How well do first-principles methods describe LiV6O13 (C2/m)?

Volume. Calculations give 11.25 Å³/atom with r²SCAN+U. Experiment gives 11.22 Å³/atom (293 K, diffraction).